DFT results

Crystal	Space group	System	Method	Remark	Result	experiment
NaSr2InI2Br4	P1	-	r²SCAN+D3(BJ)	-	calculated direct gap Eg,dir 3.649 eV	-
In3O4I	P4/mmm	-	optB88-vdW	-	mean density of states in a window of roughly ±0.2 eV centred on EF 0.060 states/eV per atom	-
A15 Ta3Au	Pm-3n	-	HSE12	-	lowest Γ-point phonon frequency excluding acoustic modes (imaginary reported as negative) 80.26 1/cm	-
Y2TeSeF2	C2/m	+1% biaxial strain in the (010) plane	GGA-PBEsol	without LO-TO splitting	highest optical phonon frequency at Γ 429 1/cm	-
BrCl	Cmcm	+1% biaxial strain in the (100) plane	PBEsol+D4	doubtful: it relaxed to a cell whose proportions differ from the given one's by over 8%	elastic strain energy 0.549 meV/atom; average of the two in-plane principal stresses (tension taken as positive) 0.311 GPa	-
ordered K1.75Na0.25Se	P-43m	-	GGA-PBEsol	-	static k value 7	-
alpha-quartz SiO2	P3_221	at 4.5 GPa	PET-OMAD-S (machine-learned potential)	-	polycrystalline shear modulus in the Voigt-Reuss-Hill approximation 40.12 GPa; Hill-averaged Young's modulus 96.65 GPa; elastic stiffness coefficient c11 87.48 GPa; elastic stiffness coefficient c12 31.40 GPa; elastic stiffness coefficient c13 30.59 GPa; elastic stiffness coefficient c33 139.9 GPa	SiO2 (P3121) at ambient pressure: shear modulus 44.3 GPa (295 K, Voigt-Reuss-Hill average of measured elastic constants); SiO2 (alpha quartz, P3121) at ambient pressure: C13 11.91 GPa (single crystal), C33 107.1 GPa (single crystal); SiO2 (quartz, P3121) at ambient pressure: Young's modulus 76 GPa (single crystal, whisker, along whisker axis), C11 86.7 GPa (single crystal, 293 K); SiO2 (α-quartz, P3121) at ambient pressure: C12 6.98 GPa (298 K, constant electric field)
ordered Sn0.4Si0.4Ge0.2	R3m	-	PET-OMat-S (machine-learned potential)	-	polycrystalline shear modulus in the Voigt-Reuss-Hill approximation 33.51 GPa; Hill-averaged Young's modulus 83.11 GPa; elastic stiffness coefficient c11 102.0 GPa; elastic stiffness coefficient c12 31.42 GPa; elastic stiffness coefficient c13 25.26 GPa; elastic stiffness coefficient c33 111.8 GPa	-
TiNbGe2Si2	C2	-	r²SCAN	-	formation energy per atom -0.4 eV atom⁻¹	-
Zn6HgS6Se	R3m	-	DD-r²SCANH+SOC	-	calculated direct gap Eg,dir 2.270 eV	-
LaSc2In3	P4/mmm	-	vdW-DF3-opt1	-	volume 24 Å³ per atom	-
MnFe	P-6m2	-	PET-OMAD-S (machine-learned potential)	without LO-TO splitting	highest optical phonon frequency at Γ 275 1/cm	-
wurtzite BeS	P6_3mc	-	GGA-PBEsol	-	a 3.414 Å; unit-cell edge length c 5.628 Å; crystal density 2.402 g/cm3; ⟨dNN⟩ 2.095 Å; average nearest-neighbor distance around S (CN = 4) 2.097 Å	BeS (cubic, F-43m): density 2.36 g/cm³ (298 K)
NbW3S2Se6	P3m1	-	rVV10	-	volume 21 Å³ per atom	-
RbKTl2Br2Cl2	P2/m	-	r²SCAN	-	formation energy per atom -1.6 eV atom⁻¹	-
RbKMgH4	I4mm	at 15 GPa	r²SCAN	-	a 3.659 Å; unit-cell edge length c 12.38 Å; crystal density 3.063 g/cm3; ⟨dNN⟩ 2.016 Å; minimum distance from Rb to its nearest neighbors 2.439 Å; d_max from Rb to its first coordination shell 2.663 Å	-